Computed values

Compound & Symmetry & System & Theory & V/N [A^3/atom] & experiment \\
\hline
rhombohedral ordered In0.75Ga0.25Se0.5S0.5 & R3m & - & BLYP+D3 & 28 & - \\
MnP-type iron arsenide & - & biaxial ε∥ = +0.75%, (100) plane & DFT-PBEsol & 13 & unstrained FeAs (Pnma): volume = 13.81 Å³/atom (diffraction) \\
Lu2O2S & P-3m1 & - & DFT-PBE & 15 & - \\
cubic indium(III) nitride & F-43m & - & PET-OMat-S (machine-learned potential) & 16 & InN (P63mc): volume = 15.39 Å³/atom (diffraction) \\
Sr3AlNbO7 & I4mm & - & DFT-PBEsol & 13 & - \\
trigonal KZnLuH6 & P3m1 & - & DFT-PBEsol & 10 & - \\
bcc iron & Im-3m & - & DFT-PBEsol & 11 & volume = 11.73 Å³/atom (diffraction) \\
cubic ordered CdTe0.75Se0.25 & P-43m & - & PET-OMAD-S (machine-learned potential) & 33 & - \\
orthorhombic Mo5Ag2 & Fmmm & biaxial ε∥ = -1.5%, (001) plane & EAM (force field) & 16 & - \\
trigonal NiCuSn & P3m1 & - & WC & 16 & - \\
hexagonal Nb5N6 & P63/mcm & biaxial ε∥ = +1.5%, (0001) plane & DFT (r2SCAN) & 11 & unstrained Nb5N6 (P63/mcm): volume = 11.02 Å³/atom (diffraction) \\
orthorhombic Ru11Rh & Amm2 & biaxial ε∥ = -1.2%, (010) plane & DFT-PBEsol & 13 & - \\